- copper disulfide (CuS2) (Pnnm): r²SCAN energy width ΔE of the transparent range above the lowest plasmon resonance 0.00 eV, width of the photon-energy range with indefinite permittivity 0.00 eV, CIELAB chroma 34, color coordinate L* 45, a* (redness/greenness) 31, CIELAB b* -14
- Ca3PbTe4 (Pmmm): r²SCAN+rVV10 D_calc 5.32 g/cm^3, energy relative to competing phases 12 meV atom⁻¹, energy of cohesion 4.03 eV atom⁻¹
- Ir3Ga2S2 (R-3m): r²SCAN+rVV10 G 77 GPa, elastic modulus (E) 199 GPa
- GeTe (Cmc21): r²SCAN+D4 G 13 GPa, elastic modulus (E) 33 GPa [lab value: GeTe (R3m): shear modulus = 20 GPa (resonant ultrasound spectroscopy at room temperature); GeTe (rhombohedral, R3m): Young's modulus = 58.5 GPa (ceramic, 300 K, derived from ultrasonic sound velocities)]